BEEF-vdW predicts that Ge_W in 2H-WSe2 (on 1 of 18 sublattice sites) (remark: doubtful: it includes the strain energy of another functional's geometry) has a substitution energy of 3.8 eV.

HSE06 hybrid DFT gives neutral Cl_i in ordered CsCl0.25I0.75 (space group Cmmm, no. 65) (pure-element reservoirs, 32-atom supercell) (remark: doubtful: it includes the strain energy of another functional's geometry) a formation energy of 0.4 eV.

r2SCAN meta-GGA predicts that Bi substituting for Si (site 1 of 3) in Co6HfZr2Si6 (space group I4/mmm) (16.7% Bi) has a density of states within about 0.4 eV of the Fermi level of 0.602 states/eV per atom.

rev-vdW-DF2 gives In_Sn in Heusler ZrRu2Sn (on 1 of 8 sublattice sites) a density of states within about 0.4 eV of the Fermi level of 0.321 states/eV per atom.

Measurements on Ga1 Li2 Rh1 (F-43m) find a volume of 13.72 Å³/atom (diffraction). SCAN+rVV10 gives Ga1 Li2 Rh1 (space group F-43m, no. 216) a volume of 13 Å³ per atom.

HSE06 hybrid DFT predicts that P1 Sb2 Y3 (100) (space group I4/mmm, no. 139) (t_film = 8.4 Å) has a density of states within about 0.2 eV of the Fermi level of 0.128 states/eV per atom.

r²SCAN+rVV10 gives the (10-11) surface of Zr2N2Se (space group P63/mmc) (9.2 Å film) a surface energy of 2.0 J/m².

HSE06 hybrid DFT predicts that Sc8 Se1 Si3 Te4 (space group R-3m, no. 166) has a density of states within about 0.4 eV of the Fermi level of 0.268 states/eV per atom.